{"formula": "CdZn3S3Se", "sg": "Pmm2", "xc": "r2SCAN", "unit-cell parameter a [angstrom]": 3.931, "b-axis lattice constant [angstrom]": 3.931, "cell length c [angstrom]": 11.24}
{"formula": "MgHgCd2S4", "sg": "Cm", "xc": "HSE06", "unit-cell parameter a [angstrom]": 7.170, "b-axis lattice constant [angstrom]": 4.139, "cell length c [angstrom]": 13.65, "crystal density [g/cm3]": 4.812, "avg. NN distance rNN [angstrom]": 2.515, "average nearest-neighbor distance around Cd (CN = 4) [angstrom]": 2.545}
{"formula": "La2Pd5Si2", "sg": "P4/mmm", "xc": "r2SCAN", "unit-cell parameter a [angstrom]": 4.321, "cell length c [angstrom]": 8.923}
{"formula": "Cu2SnCl6", "sg": "R3", "xc": "r2SCAN+D3(BJ)", "unit-cell parameter a [angstrom]": 6.355, "cell length c [angstrom]": 17.65}
{"formula": "c-BAs", "case": "palladium replacing boron, 1 out of 27", "xc": "r2SCAN", "unit-cell parameter a [angstrom]": 4.817, "average distance from the dopant site to its 4 nearest neighbors [angstrom]": 2.313, "atomic volume change ΔΩ/Ω0 [%]": 2.099}
{"formula": "AlSiP3", "sg": "Pnma", "lab value": "a = 5.861, b = 9.872, c = 6.088 Å (diffraction, on the paper's own axes)", "xc": "r2SCAN", "unit-cell parameter a [angstrom]": 5.881, "b-axis lattice constant [angstrom]": 9.881, "cell length c [angstrom]": 6.104, "crystal density [g/cm3]": 2.772, "avg. NN distance rNN [angstrom]": 2.255, "shortest nearest-neighbor distance [angstrom]": 2.171}
{"formula": "BaAg2Zn2", "sg": "I4/mmm", "case": "lithium replacing zinc, 1 out of 10", "xc": "r2SCAN", "unit-cell parameter a [angstrom]": 4.808, "cell length c [angstrom]": 10.13, "average distance from the dopant site to its 5 nearest neighbors [angstrom]": 2.855, "atomic volume change ΔΩ/Ω0 [%]": 1.221}
{"formula": "chalcopyrite AgGaS2", "sg": "I-42d", "case": "bismuth replacing gallium, 1 out of 8", "xc": "r2SCAN", "unit-cell parameter a [angstrom]": 5.770, "cell length c [angstrom]": 10.68, "average distance from the dopant site to its 4 nearest neighbors [angstrom]": 2.678, "atomic volume change ΔΩ/Ω0 [%]": 3.408}
{"formula": "Mg4Pd2Sn5", "sg": "P2/m", "xc": "r2SCAN", "remark": "doubtful: the k-mesh, or the interpolation on it, may be too coarse", "unit-cell parameter a [angstrom]": 7.598, "b-axis lattice constant [angstrom]": 3.335, "cell length c [angstrom]": 9.380}
{"formula": "ZnGa2Se4", "sg": "P-42m", "case": "cadmium replacing zinc, Cd doping level: 25%", "xc": "HSE06", "unit-cell parameter a [angstrom]": 5.487, "cell length c [angstrom]": 5.748, "average distance from the dopant site to its 4 nearest neighbors [angstrom]": 2.626, "atomic volume change ΔΩ/Ω0 [%]": 1.908}
{"formula": "InGa7Te4S4", "sg": "P3m1", "case": "As substituting for Te (site 2 of 4), 1 in 12", "xc": "r2SCAN+D3(BJ)", "unit-cell parameter a [angstrom]": 3.858, "cell length c [angstrom]": 32.40, "average distance from the dopant site to its 3 nearest neighbors [angstrom]": 2.388, "atomic volume change ΔΩ/Ω0 [%]": -1.371}
{"formula": "CuInSn", "sg": "F-43m", "case": "gallium replacing indium, Ga doping level: 12.5%", "xc": "r2SCAN", "unit-cell parameter a [angstrom]": 6.323, "average distance from the dopant site to its 4 nearest neighbors [angstrom]": 2.664, "atomic volume change ΔΩ/Ω0 [%]": -1.194}
{"formula": "thortveitite-type In2Si2O7", "case": "vanadium replacing indium, 1 out of 6", "xc": "HSE06", "unit-cell parameter a [angstrom]": 6.572, "b-axis lattice constant [angstrom]": 8.585, "cell length c [angstrom]": 4.692, "average distance from the dopant site to its 6 nearest neighbors [angstrom]": 2.042, "atomic volume change ΔΩ/Ω0 [%]": -2.019}
{"formula": "CaPtGe", "sg": "P31m", "case": "arsenic replacing germanium, 1 out of 9", "xc": "r2SCAN", "unit-cell parameter a [angstrom]": 7.104, "cell length c [angstrom]": 4.018, "average distance from the dopant site to its 4 nearest neighbors [angstrom]": 2.746, "atomic volume change ΔΩ/Ω0 [%]": 0.098}
{"formula": "Ti2FeCoSb2", "sg": "I-42d", "xc": "r2SCAN", "unit-cell parameter a [angstrom]": 5.916, "cell length c [angstrom]": 11.82}
{"formula": "In3AlP2Sb2", "sg": "Amm2", "case": "sulfur replacing phosphorus, S doping level: 12.5%", "xc": "r2SCAN", "unit-cell parameter a [angstrom]": 4.381, "b-axis lattice constant [angstrom]": 8.668, "cell length c [angstrom]": 12.20, "average distance from the dopant site to its 4 nearest neighbors [angstrom]": 2.647, "atomic volume change ΔΩ/Ω0 [%]": 0.781}